* zirconium orthogermanate [P4/nbm], (001) plane strained biaxially by +1%: PET-OMAD-S (machine-learned potential) volume 10.4 Å³/atom [expt.: unstrained ZrGeO4 (I41/a): volume 10.41 Å³/atom (diffraction)]
* Sc$_2$AsSb [P4/mmm]: r2SCAN bulk modulus 79 GPa
* TaW$_7$ [P4/mmm]: PBEsol density of states within about 0.2 eV of the Fermi level 0.356 states/eV per atom
* Rh$_2$Pd$_7$ [Fmmm]: SevenNet-l3i5 (machine-learned potential) bulk modulus 178 GPa
* InGeBi [Cm]: PET-OMat-S (machine-learned potential) shear modulus (Hill average) 10.28 GPa, Young's modulus (Hill average) 28.11 GPa, Poisson's ratio (Hill average) 0.367, longitudinal speed of sound in a polycrystal 2.490 km/s, transverse speed of sound in a polycrystal 1.140 km/s, elastic Debye temperature 126.3 K
* CuGa2PS2 [I-4m2], +4.5% uniaxial strain along [001]: LDA electron effective mass 0.10 m_e
* NaBa$_2$Fe$_2$N$_3$ [C2/c]: r2SCAN magnetic moment 0.00 μB/atom
* K$_2$MgZrSe$_3$S [C2/m], C2/m atomic arrangement with 44% mixed pairs: HSE06 energy relative to the Pm order 8.188 meV/atom
* BeHg$_5$Te$_6$ [P3m1]: PET-OMat-S (machine-learned potential) elastic constant C44 12.73 GPa, Poisson's ratio (Hill average) 0.332, longitudinal speed of sound in a polycrystal 2.728 km/s, transverse speed of sound in a polycrystal 1.367 km/s, elastic Debye temperature 140.2 K
* Ba$_2$InSbP [P2$_1$/m], at p = 0.5 GPa: r2SCAN volume 35.8 Å³/atom
* Hf$_3$MoS$_5$Te$_3$ [P3m1]: optB88-vdW density of states within about 0.4 eV of the Fermi level 0.445 states/eV per atom
* cobaltous chloride [P$\bar{3}$m1]: LDA+U magnetic moment 1.00 μB/atom
* Na2H2Te [C2/c]: HSE06 bulk modulus 20 GPa
* C$_6$H$_4$ClN$_3$ [P$\bar{1}$], at p = 1.5 GPa: PBEsol+D3(BJ) electron effective mass 3.37 m_e
* IrSn$_2$ [C2/m]: LDA (remark: doubtful: it includes the strain energy of another functional's geometry) formation energy -0.21 eV/atom
* C$_2$Cl$_4$N$_3$P [Cmcm], at p = 6 GPa: HSE06+D3(BJ) (remark: without LO-TO splitting) highest zone-center phonon 1623 cm-1